{"formula": "NaMgAlF₆", "sg": "P6̄c2", "xc": "DFT-r2SCAN", "mean atomic volume [Å^3/atom]": 12.1}
{"formula": "TlBiMoO₆", "sg": "Cm", "xc": "r2SCAN+U", "mean atomic volume [Å^3/atom]": 15.0}
{"formula": "RaSeS", "sg": "P2₁/m", "xc": "r2SCAN+rVV10", "mean atomic volume [Å^3/atom]": 32.0}
{"formula": "claudetite II (arsenious oxide)", "sg": "P2₁/c", "experiment": "volume = 15.74 Å³/atom (diffraction)", "xc": "DFT-r2SCAN", "mean atomic volume [Å^3/atom]": 16.3}
{"formula": "Pb2OS", "sg": "P4/nmm", "xc": "r2SCAN+rVV10", "mean atomic volume [Å^3/atom]": 24.2}
{"formula": "ordered Ga₀.₇₅Al₀.₂₅Se", "sg": "P3m1", "xc": "r2SCAN+rVV10", "mean atomic volume [Å^3/atom]": 24.6}
{"formula": "antifluorite dipotassium hexachloroplatinate", "sg": "Fm3̄m", "experiment": "volume = 25.77 Å³/atom (295 K, diffraction)", "xc": "vdW-DF-cx", "mean atomic volume [Å^3/atom]": 25.7}
{"formula": "Rh3In7", "sg": "Im-3m", "xc": "DFT-r2SCAN", "mean atomic volume [Å^3/atom]": 20.9}
{"formula": "DyHfGa₆", "sg": "Fm3̄m", "xc": "DFT-r2SCAN", "mean atomic volume [Å^3/atom]": 17.8}
{"formula": "CaBe2Ge2-type NdNi₂As₂", "experiment": "volume = 16.15 Å³/atom (diffraction)", "xc": "DFT-PBEsol", "mean atomic volume [Å^3/atom]": 16.1}
{"formula": "B₂PN", "sg": "P3m1", "xc": "DFT-r2SCAN", "mean atomic volume [Å^3/atom]": 8.8}
{"formula": "Ni₂ZrSi", "sg": "Fm3̄m", "xc": "DFT-PBE", "mean atomic volume [Å^3/atom]": 13.7}